Computed values

With DFT-LDA, we obtain for 2H-TaS2 a mean atomic volume of 18 A^3/atom. Experiment gives it a volume of 19.18 Å³/atom (diffraction).
With PET-OMat-S (machine-learned potential), we obtain for Hg3 Mn2 Se2 Te3 [C2/m] (remark: without LO-TO splitting) an ω_max(Γ) of 249 cm^-1.
Calculations on N2 Ta1 W1 [P-6m2] (ε_biax = -2.4% in the (0001) plane) with PET-OMat-S (machine-learned potential) yield a mean atomic volume of 10 A^3/atom.
Calculations on Nb6 Ni1 Pt1 [Pm-3] with DFT (PBEsol) yield a compression modulus of 210 GPa.
Calculations on Al4 B3 N8 Sc1 [P3m1] with r2SCAN-L yield a D(E) averaged from about 0.4 eV below to about 0.4 eV above E_F of 0.262 states/eV per atom.
Calculations on P2-NaCoO2 (applied [1-100]–[0001] shear of +4.5%) with B3PW91 yield a calculated VBM–CBM gap of 4.0 eV.
Calculations on C1 Mg2 N1 Ti4 [P-3m1] (-1% [0001] uniaxial strain) with HSE06 hybrid DFT yield a calculated VBM–CBM gap of 0.0 eV.
Calculations on Al5 Ga1 P4 Sb2 [Cm] (same cell size and shape as GaAl5P4As2) with rSCAN yield a harmonic average of the effective mass of holes over crystal directions of 0.339 m₀.
Calculations on Ni8 Zr1 [I4/mmm] with PET-OMat-S (machine-learned potential) (remark: without LO-TO splitting) yield an ω_max(Γ) of 267 cm^-1.
Calculations on a 2D form of Mo2 S6 W1 (biaxially strained in plane by +1.5%) with PBEsol+DMFT yield a largest persistent d-electron local moment in the paramagnet of 0.000 Bohr magnetons and a largest unscreened (instantaneous) d-shell local moment of 1.723 Bohr magnetons.
With r2SCAN-L, we obtain for Al2 Co1 Fe2 Ga2 [Fmmm] (ε_biax = -1.5% in the (001) plane) a D(E) averaged from about 0.2 eV below to about 0.2 eV above E_F of 0.397 states/eV per atom.
With DFT (PBEsol), we obtain for Ag2 Cl4 Zn1 [Ama2] a mean atomic volume of 26 A^3/atom.
Calculations on MgHfYAg [P4mm] with TM yield a mean atomic volume of 23 A^3/atom.
Calculations on Ga1 In2 N5 Sc2 [R3m] with PET-OMat-S (machine-learned potential) yield a mean atomic volume of 12 A^3/atom.
Calculations on Cd2 Pb1 S4 Sn1 [Pmmm] with r2SCAN meta-GGA yield a lattice parameter a of 4.009 Å, a b-axis lattice constant of 5.676 Å, a unit-cell edge length c of 8.047 Å, a crystal density of 6.159 g/cc and a mean nearest-neighbour (NN) spacing of 2.819 Å.
With SevenNet-0 (machine-learned potential), we obtain for Ge1 Se3 Y4 [P2/c] an E_form of -1.7 eV atom⁻¹.